compound  space group  system  expt.  theory  remark  highest phonon wavenumber at q = 0 (without LO–TO splitting) [cm-1]
RhAsSe  P2₁3  -  -  r2SCAN  without LO-TO splitting  274
MgCu2In2S5  Cm  +3% biaxial strain in the (010) plane  -  PBEsol  without LO-TO splitting  352
Ti₂WNi  Fm-3m  +1.5% uniaxial strain along [001], other dimensions held  -  EAM (force field)  without LO-TO splitting  243
SnGe  P3m1  +1.5% biaxial strain in the (11-20) plane, other dimensions held  -  GFN1-xTB (tight binding)  without LO-TO splitting  251
ZnNi₂Sb  Fm-3m  -  -  PBEsol  without LO-TO splitting  180
LaTeF  P-6m2  -  -  PBEsol  without LO-TO splitting  260
BeS  P-3m1  -3% biaxial strain in the (0001) plane, other dimensions held  -  PBEsol+D3(BJ)  without LO-TO splitting  667
AgGaSe2  R-3m  -  AgGaSe2 (I-42d): highest zone-centre phonon = 254.8 cm⁻¹ (Raman scattering)  MACE-MPA-0 (machine-learned potential)  without LO-TO splitting  166
Rh2Cu3  R-3m  +0.5% biaxial strain in the (0001) plane  -  PET-MAD-S 1.6 (machine-learned potential)  without LO-TO splitting  239
CTe₂  Pa-3  -  -  PBEsol+D3(BJ)  without LO-TO splitting  1067
TiMo₂Al₂  P4/mbm  -  -  MACE-MPA-0 (machine-learned potential)  without LO-TO splitting  480
AgHg2TlSe2S2  Cm  -  -  r2SCAN  without LO-TO splitting  255